{"compound": "tetragonal Ge2NiRuSr", "space_group": "I-4m2", "system": "-0.8% biaxial strain parallel to (100)", "method": "SCAN", "density of states N(E) averaged over approximately E_F ± 0.2 eV [states/eV per atom]": 0.323}
{"compound": "tetragonal Au4CoCuNi2", "space_group": "P4mm", "method": "optB86b-vdW", "magnetization M [μB per atom]": 0.26}
{"compound": "trigonal Hg2Mn2SeTe3", "space_group": "P3m1", "method": "PET-OMat-S (machine-learned potential)", "volume [Å^3/atom]": 32.9}
{"compound": "rhombohedral In2Se4Sn", "space_group": "R3m", "system": "R3m ordered phase, 30% dissimilar pairs", "method": "SG4", "remark": "doubtful: it includes the strain energy of another functional's geometry", "formation enthalpy [eV atom⁻¹]": -0.47}
{"compound": "Y4Hf3Ti3O18", "space_group": "Cm", "method": "GW (G₀W₀@r²SCAN)", "calculated E_g^dir [eV]": 4.419}
{"compound": "triclinic C18H10Cl2O2S2", "space_group": "P-1", "experimental value": "volume 11.20 Å³/atom (130 K, diffraction)", "method": "PET-OMAD-S+D3(BJ) (machine-learned potential)", "volume [Å^3/atom]": 10.6}
{"compound": "monoclinic Au3Bi3SeTe5", "space_group": "Cm", "system": "constrained to the In3Bi3Te5Se lattice", "method": "GGA-PBEsol", "remark": "doubtful: the gap is so narrow that the bands may be crossed or inverted", "calculated band gap [eV]": 0.14}
{"compound": "rhombohedral Al3HfPd4", "space_group": "R-3m", "method": "SCAN", "remark": "doubtful: it includes the strain energy of another functional's geometry", "formation enthalpy [eV atom⁻¹]": -0.95}
{"compound": "orthorhombic Fe3MnNi3Pt", "space_group": "Imm2", "method": "MACE-MPA-0 (machine-learned potential)", "volume [Å^3/atom]": 12.2}
{"compound": "triclinic C6H22Br4N2Sn", "space_group": "P-1", "system": "under 2 GPa pressure", "method": "PET-MAD-S 1.6+D3(BJ) (machine-learned potential)", "remark": "without LO-TO splitting", "highest optical phonon frequency at Γ [cm^-1]": 3208}
{"compound": "V6WSi", "space_group": "Pm-3", "method": "HSE06 hybrid DFT", "density of states N(E) averaged over approximately E_F ± 0.2 eV [states/eV per atom]": 0.478, "G_Hill [GPa]": 87.38, "E_Hill [GPa]": 231.5, "single-crystal elastic constant C11 [GPa]": 333.0, "single-crystal elastic constant C12 [GPa]": 163.9, "single-crystal elastic constant C44 [GPa]": 89.31}
{"compound": "monoclinic C18H16S2", "space_group": "P21/c", "system": "under 1.5 GPa pressure", "method": "PBEsol+D3", "calculated band gap [eV]": 2.50}
{"compound": "trigonal Br2ClRb3", "space_group": "P-3m1", "method": "DFT-LDA", "bulk modulus B_0 [GPa]": 20}
{"compound": "cubic GePtSr", "space_group": "P213", "method": "DFT-LDA", "volume [Å^3/atom]": 23.1}
{"compound": "tetragonal CaCuGa2Pd", "space_group": "I-4m2", "system": "under 2.5 GPa pressure", "method": "HSE03", "calculated band gap [eV]": 0.00}
{"compound": "tetragonal Au3CrPd4", "space_group": "I4/mmm", "system": "AFM, alternating (001) planes", "method": "r2SCAN meta-GGA", "remark": "doubtful: it includes the strain energy of another functional's geometry", "energy referenced to the state obtained from a ferromagnetic (FM) initial guess [meV per Cr atom]": 54.66}
{"compound": "monoclinic KOTl", "space_group": "C2/m", "system": "uniaxial [010] strain of -3.6%, laterally clamped", "method": "GGA-PBEsol", "directional harmonic mean hole mass ⟨1/m_h*⟩⁻¹ [m_e]": 1.446, "strain energy [meV per atom]": 6.407, "uniaxial stress (tension positive) [GPa]": -2.349}
{"compound": "monoclinic AuCl4Na5", "space_group": "C2/m", "method": "GGA-PBEsol", "volume [Å^3/atom]": 22.8}
{"compound": "rhombohedral PbTe2Zn", "space_group": "R-3m", "system": "under 1 GPa pressure", "method": "GGA-PBEsol", "density of states N(E) averaged over approximately E_F ± 0.2 eV [states/eV per atom]": 0.229, "average v_F [10⁵ m/s]": 6.234}
{"compound": "orthorhombic Cu2SnTe3", "space_group": "Imm2", "system": "under 2 GPa pressure", "method": "HSE12s", "volume [Å^3/atom]": 28.1}
{"compound": "TiNi7", "space_group": "P-6m2", "method": "GGA-PBEsol", "density of states N(E) averaged over approximately E_F ± 0.2 eV [states/eV per atom]": 1.501, "near-E_F spin polarization [%]": -44.93, "G_Hill [GPa]": 82.72, "E_Hill [GPa]": 220.7, "single-crystal elastic constant C11 [GPa]": 340.6, "single-crystal elastic constant C12 [GPa]": 174.3}
{"compound": "cubic KO6PbTa2", "space_group": "Fm-3m", "method": "r2SCAN meta-GGA", "density of states N(E) averaged over approximately E_F ± 0.2 eV [states/eV per atom]": 0.242}
{"compound": "monoclinic N2Se2Sr5", "space_group": "C2/m", "system": "under 2 GPa pressure", "method": "GGA-PBEsol", "directional harmonic mean hole mass ⟨1/m_h*⟩⁻¹ [m_e]": 1.218}
{"compound": "Pt2Si", "space_group": "P63/mmc", "experimental value": "Pt2Si (I4/mmm): formation enthalpy -190 kJ/mol (298.15 K, calorimetry)", "method": "SCAN", "remark": "doubtful: it includes the strain energy of another functional's geometry", "formation enthalpy [eV atom⁻¹]": -0.52}
{"compound": "trigonal Hg4S7SeZn4", "space_group": "P3m1", "method": "r²SCAN+rVV10", "formation enthalpy [eV atom⁻¹]": -0.57}
{"compound": "rhombohedral CrB2 (chromium diboride)", "space_group": "R-3m", "system": "-1.2% biaxial strain parallel to (10-10)", "experimental value": "unstrained CrB2 (P6/mmm): volume 7.82 Å³/atom (diffraction)", "method": "OFR2", "volume [Å^3/atom]": 7.6}
{"compound": "rhombohedral In2N5Sc2Y", "space_group": "R3m", "system": "uniaxial strain ε = +2.25% along [0001]", "method": "r2SCAN meta-GGA", "a-axis length [Å]": 3.297, "lattice constant c [Å]": 40.64, "density ρ [g/cm³]": 6.232, "average distance from each atom to its closest neighbor [Å]": 2.315, "distance from scandium to the closest atom in its first coordination shell [Å]": 2.278, "first-shell Sc bond distance (max.) [Å]": 2.322}
{"compound": "SrCuZnGe2", "space_group": "I-4m2", "method": "BEEF-vdW", "volume [Å^3/atom]": 20.2}
{"compound": "monoclinic As3Mo2", "space_group": "C2/m", "system": "uniaxial strain ε = -1% along [001]", "method": "HSE06 hybrid DFT", "density of states N(E) averaged over approximately E_F ± 0.2 eV [states/eV per atom]": 0.289}
{"compound": "tetragonal Co2NiPt", "space_group": "P4/mmm", "method": "MACE-MPA-0 (machine-learned potential)", "volume [Å^3/atom]": 12.3}
{"compound": "rhombohedral AsB2KO6", "space_group": "R-3", "system": "constrained to the KB2SbO6 lattice", "method": "HSE06 hybrid DFT", "average distance from each atom to its closest neighbor [Å]": 1.589, "average distance from the As site to its 6 nearest neighbors [Å]": 1.851}
{"compound": "NbCu3", "space_group": "I4/mmm", "method": "SOGGA", "formation enthalpy [eV atom⁻¹]": 0.09}